Calculated properties

NaAgF4 (space group I4/mcm) by r2SCAN+rVV10 -> V/N 12.8 Å³ per atom [experiment: volume 13.50 Å³/atom (diffraction)]
Ba$_3$Sn$_2$ (111) surface (space group P4/mbm, tetragonal) by r2SCAN -> work function 2.46 eV
SnIrSe (space group P2$_1$/c, monoclinic) by r2SCANh -> net spin moment 0.00 Bohr magnetons per atom
SrZrO$_3$ (strontium zirconium oxide) (space group Pnma, orthorhombic) by PBEsol -> mass density 5.51 g/cm^3, energy above the convex hull of competing phases -34 meV per atom [experiment: density 5.48 g/cm³]